Computed values

| Crystal | Symmetry | Case | Theory | Volume [Å³ per atom] | lab value |
|---|---|---|---|---|---|
| SrFe2Sb2O8 | P21/c | - | r2SCAN+U | 14.8 | - |
| monoclinic Te2O5 | P2_1 | - | r2SCAN | 14.2 | volume = 13.85 Å³/atom (diffraction) |
| orthorhombic Au2Pt2Mg7 | Imm2 | - | r2SCAN | 18.2 | - |
| Sc11Ga20TcO48 | F222 | - | r2SCAN0 | 10.5 | - |
| monoclinic Lu6N5 | C2/m | - | r2SCAN | 14.6 | - |
| La7InAl7SbO24 | P1 | - | r2SCANh | 11.3 | - |
| hexagonal PbAuPr | P6_3/mmc | - | r2SCAN | 26.8 | - |
| cubic Ti16BC15 | Im-3m | spin-paired calculation | r2SCAN | 10.2 | - |
| Sc2TiO5 | Cmcm | - | r2SCAN+U | 12.5 | - |
| CdIn2GeAs4 | I-42m | - | HSEsol | 26.1 | - |
| MgZn4O5 | Cmc21 | - | r2SCAN | 11.8 | - |
| orthorhombic Sc6AsS4 | Cmcm | - | r2SCAN | 18.6 | - |
| hexagonal CuY3SiS7 | P6_3 | - | HSEsol | 19.4 | - |
| rhombohedral Ni3Gd | R-3m | - | r2SCAN | 14.3 | volume = 14.70 Å³/atom (diffraction) |
| LaAg5F8 | I-4m2 | - | r2SCANh | 15.3 | - |
| triclinic Ga16Mg8OTe15Se16 | P1 | - | HSEsol | 27.4 | - |
| hexagonal GaIn3N4 | P6_3mc | - | r2SCAN | 14.4 | - |
| monoclinic SnMg2GeN4 | Pc | - | HSE06 | 12.7 | - |
| orthorhombic BiGd3O4Br4 | Amm2 | - | r2SCAN | 21.6 | - |
| orthorhombic InAuSr | Pnma | - | r2SCAN | 26.3 | - |
| ThSiSe | I4/mmm | - | r2SCAN+rVV10 | 23.4 | - |
| hexagonal Ti3SiN2 | P6_3/mmc | - | r2SCAN | 11.3 | - |
| triclinic Al8In3NdSb12 | P1 | - | HSEsol | 31.1 | - |
| orthorhombic AlNaK2As2 | Ibam | - | PBE0 | 27.3 | - |